Q: What does HSE06 give for Ba$_3$V$_2$O$_7$ (space group I4/mmm, No. 139) (at the lattice parameters of Ba$_3$Zr$_2$O$_7$)?
A: The highest spin magnetic moment among all atomic sites is 0.800 Bohr magnetons.

Q: What does PBE0@PBE give for HfZrGe$_2$O$_8$ (space group I$\bar{4}$m2, No. 119)?
A: The calculated band gap is 6.6 eV.

Task: estimate the r²SCAN+D3(BJ) result for WAsI (space group Pm, No. 6) (biaxially strained by -4.5% in the (001) plane) (remark: doubtful).
Answer: maximum first-shell I–neighbour separation r$_{max}$ 2.851 Å

Task: estimate the PBEsol result for a two-dimensional crystal of Bi$_2$SbAsSe$_3$Te$_3$ (biaxial strain ε$_∥$ = -1%).
Answer: energy difference ΔE with respect to the unstrained lattice 1.544 meV/atom and average in-plane stress σ$_{2D}$ (+ tensile, − compressive) -0.868 N/m

Task: estimate the rigid-ion Morse (force field) result for Zr2GeSiO8 (space group P3).
Answer: volume 25 Å3/atom

Measurements on AuZn (Pm-3m) find a volume of 15.48 Å³/atom (diffraction).
Task: estimate the PET-MAD-S 1.6 (machine-learned potential) result for B2 AuZn (space group Pm-3m).
Answer: volume 16 Å3/atom

Q: What does PBE give for Re$_3$N (space group P$\bar{6}$m2, No. 187) (biaxially strained by +3% in the (11$\bar{2}$0) plane)?
A: The calculated band gap is 0.0 eV.

Task: estimate the EAM (force field) result for Pd$_3$Pt$_5$ (space group I4/mmm, No. 139).
Answer: bulk modulus K 278 GPa

Q: What does PBE+U give for AgTl$_2$CoF$_6$ (space group C2/m, No. 12)?
A: The unit-cell parameter a is 10.67 Å, the unit-cell edge length b is 6.035 Å, the lattice parameter c is 6.035 Å and the conventional unit cell angle β is 124.2 deg.

Q: What does PBEsol give for CdZnO2 (space group P3m1) (+1.5% biaxial strain in the (10-10) plane)?
A: The lattice parameter c is 5.721 Å, the volumetric mass density is 6.188 g/cm^3, the average distance from each atom to its closest neighbor is 2.023 Å, the shortest O–X distance (X in the first shell) is 1.947 Å, the maximum first-shell O–neighbour separation r$_{max}$ is 2.208 Å and the lattice strain Δd/d$_0$ of the (10$\bar{1}$0) planes is -1.981 %.

Task: estimate the r2SCAN result for AuBi$_4$ (space group P4/nbm, No. 125).
Answer: calculated band gap 0.0 eV

Task: estimate the SevenNet-l3i5 (machine-learned potential) result for LuTaO$_4$ (space group P$\bar{4}$m2, No. 115) (remark: without LO-TO splitting).
Answer: ω$_{max}$(Γ) 676 cm⁻¹

Task: estimate the r2SCAN result for TiPd austenite (remark: doubtful: the cell is unstable against strain in DFT).
Answer: second-order elastic constant C$_{11}$ 161.7 GPa, second-order elastic constant C$_{12}$ 171.7 GPa and second-order elastic constant C$_{44}$ 44.16 GPa

Q: What does PBE+D3(BJ) give for TaWS4 (space group P-6m2)?
A: The unit-cell parameter a is 3.228 Å, the lattice parameter c is 12.03 Å, the volumetric mass density is 7.543 g/cm^3, the average distance from each atom to its closest neighbor is 2.436 Å, the shortest W–X distance (X in the first shell) is 2.422 Å and the maximum first-shell W–neighbour separation r$_{max}$ is 2.422 Å.

Q: What does PBEsol give for AgCu$_3$As$_4$S$_4$ (space group Pm, No. 6)?
A: The E$_f$ is -0.2 eV per atom.

Q: What does PET-MAD-S 1.6 (machine-learned potential) give for Cd$_2$ZnSe$_3$ (space group I$\bar{4}$m2, No. 119)?
A: The volume is 27 Å3/atom.